First-principles data

According to PBEsol, IrPdO4 (Cmmm) (remark: doubtful) has an atomic volume of 10.7 Å^3/atom. At the HSE12 level, cubic ordered Ti0.5Hf0.5Zn2 (F-43m) shows an atomic volume of 15.9 Å^3/atom. At the PBEsol level, monoclinic NaGaAs (C2/m) (applied [001]–[010] shear of +3.38%) shows a lowest ω_opt(Γ) (< 0 if imaginary) of 76.98 cm-1. According to PET-OMAD-S (machine-learned potential), tetragonal Y4Si2N (I4/mmm) (remark: without LO-TO splitting) has an ω_max(Γ) of 501 cm-1. According to WC, orthorhombic AgSc2In (Pmmm) has an atomic volume of 20.6 Å^3/atom. At the PBEsol level, hexagonal V2RhC (P6_3/mmc) shows a bulk modulus of 263 GPa. At the r2SCAN level, monoclinic Sn5Si7 (Cm) (P = 1.5 GPa) shows a lowest ω_opt(Γ) (< 0 if imaginary) of -25.51 cm-1. According to PBEsol, orthorhombic KGeNO (Pmmn) (remark: without LO-TO splitting) has an ω_max(Γ) of 672 cm-1. At the PET-OMat-S (machine-learned potential) level, ZrTi3Au4Al4 (C2/m) shows a bulk modulus of 121 GPa. At the r2SCAN level, m-HfO2 ((010) plane strained biaxially by -1%) shows an atomic volume of 11.2 Å^3/atom. When unstrained HfO2 (P21/c) is measured, the volume is 11.53 Å³/atom (diffraction). According to r2SCAN, orthorhombic Hf2N2S (Immm) has a computed smallest direct gap of 2.507 eV. At the r2SCAN level, RbSiH2 (C2) (+1% biaxial strain in the (100) plane) shows a first-shell Si bond distance (max.) of 1.543 Å and a lattice strain Δd/d_0 of the (100) planes of -0.881 %.